Calculated properties

We ran RS-DDH on Pb-site Ti in rock-salt PbSe in Fm-3m (on 1 of 16 sublattice sites) and found that its theoretical maximum bandgap in the neighbourhood of the Fermi energy is 0.818 eV. In experiments on undoped PbSe (Fm-3m), the band gap is 0.26 eV (295 K, optical absorption edge).
When tetragonal MgP₂Pd₅Y in P4/mmm is calculated with mBEEF, the theoretical band gap Eg is 0.0 eV.